First-principles data

ZnSb2 [P21/c], temperature: 300
functional: Boltzmann equation in r²SCAN+rVV10
κ_l,avg (300 K, phonon BTE, r2SCAN): 6.83 W/m·K
minimum over directions of the lattice thermal conductivity κ_l at 300 K from r2SCAN Boltzmann transport: 5.70 W/m·K
lattice thermal conductivity anisotropy ratio κ_max/κ_min at 300 K (BTE, r2SCAN): 1.58
mean fractional phonon linewidth at T = 300 K from r²SCAN Boltzmann transport calculations: 0.98 %
proportion of κ_L due to wave-like phonon tunnelling at 300 K (Boltzmann equation, r2SCAN): 1.64 %

Rb7NbBi2Sb2 [P21], temperature: 300
functional: Boltzmann equation in r²SCAN+rVV10
κ_l,avg (300 K, phonon BTE, r2SCAN): 0.28 W/m·K
minimum over directions of the lattice thermal conductivity κ_l at 300 K from r2SCAN Boltzmann transport: 0.27 W/m·K
lattice thermal conductivity anisotropy ratio κ_max/κ_min at 300 K (BTE, r2SCAN): 1.09
mean fractional phonon linewidth ⟨Γ/ω⟩ at T = 300 K from vdW-corrected r²SCAN: 4.0 %
off-diagonal share of the phonon thermal conductivity at 300 K (r2SCAN including dispersion interactions): 37 %

Pb3BiNiNb3O13 [Pc], temperature: 300
functional: Boltzmann equation in r²SCAN
remark: without scattering by spins
κ_l,avg (300 K, phonon BTE, r2SCAN): 0.98 W/m·K
minimum over directions of the lattice thermal conductivity κ_l at 300 K from r2SCAN Boltzmann transport: 0.84 W/m·K
lattice thermal conductivity anisotropy ratio κ_max/κ_min at 300 K (BTE, r2SCAN): 1.27

WSiP3 [P3m1], temperature: 300
functional: Boltzmann equation in r²SCAN+rVV10
κ_l,avg (300 K, phonon BTE, r2SCAN): 59.25 W/m·K
minimum over directions of the lattice thermal conductivity κ_l at 300 K from r2SCAN Boltzmann transport: 2.41 W/m·K
lattice thermal conductivity anisotropy κ_max/κ_min at 300 K (dispersion-corrected r2SCAN): 36.4
mean fractional phonon linewidth ⟨Γ/ω⟩ at T = 300 K from vdW-corrected r²SCAN: 0.2 %
proportion of κ_L due to wave-like phonon tunnelling at 300 K (Boltzmann equation, r2SCAN): 0.00 %

zircon-type NbBO4, temperature: 300
functional: Boltzmann equation in r²SCAN
κ_l,avg (300 K, phonon BTE, r2SCAN): 38.40 W/m·K
lowest directional κ_L at 300 K (r2SCAN): 34.5 W/m·K
lattice thermal conductivity anisotropy ratio κ_max/κ_min at 300 K (BTE, r2SCAN): 1.34
mean fractional phonon linewidth at T = 300 K from r²SCAN Boltzmann transport calculations: 0.65 %
proportion of κ_L due to wave-like phonon tunnelling at 300 K (Boltzmann equation, r2SCAN): 1.22 %

MnGeO4 [Cmmm], temperature: 300
functional: Boltzmann equation in r²SCAN
remark: without scattering by spins
κ_l,avg (300 K, phonon BTE, r2SCAN): 45.32 W/m·K
minimum over directions of the lattice thermal conductivity κ_l at 300 K from r2SCAN Boltzmann transport: 31.10 W/m·K
lattice thermal conductivity anisotropy ratio κ_max/κ_min at 300 K (BTE, r2SCAN): 2.10

β-Y2Si2O7 [C2/m], temperature: 300
functional: Boltzmann equation in r²SCAN
κ_l,avg (300 K, phonon BTE, r2SCAN): 8.50 W/m·K
minimum over directions of the lattice thermal conductivity κ_l at 300 K from r2SCAN Boltzmann transport: 6.34 W/m·K
lattice thermal conductivity anisotropy ratio κ_max/κ_min at 300 K (BTE, r2SCAN): 1.70
mean fractional phonon linewidth at T = 300 K from r²SCAN Boltzmann transport calculations: 1.73 %
proportion of κ_L due to wave-like phonon tunnelling at 300 K (Boltzmann equation, r2SCAN): 3.42 %
lab value: thermal conductivity 5.4 W/(m K) (295 K)

BeTa2SiO8 [I-4m2], temperature: 300
functional: Boltzmann equation in r²SCAN
κ_l,avg (300 K, phonon BTE, r2SCAN): 14.20 W/m·K
minimum over directions of the lattice thermal conductivity κ_l at 300 K from r2SCAN Boltzmann transport: 12.55 W/m·K
lattice thermal conductivity anisotropy ratio κ_max/κ_min at 300 K (BTE, r2SCAN): 1.20
mean fractional phonon linewidth at T = 300 K from r²SCAN Boltzmann transport calculations: 1.37 %
proportion of κ_L due to wave-like phonon tunnelling at 300 K (Boltzmann equation, r2SCAN): 2.92 %